How well do first-principles methods describe C6H8N2O3 (C2/c)?

Volume
- calculated, r2SCAN+D3(BJ): 8.763 Å³/atom
- calculated, HSE06+D3(BJ): 9.107 Å³/atom
- calculated, rVV10: 8.871 Å³/atom
- calculated, PET-OMAD-S+D3(BJ) (machine-learned potential): 8.549 Å³/atom
- calculated, r2SCAN+rVV10: 8.636 Å³/atom
- lab: 9.15 Å³/atom (120 K, diffraction)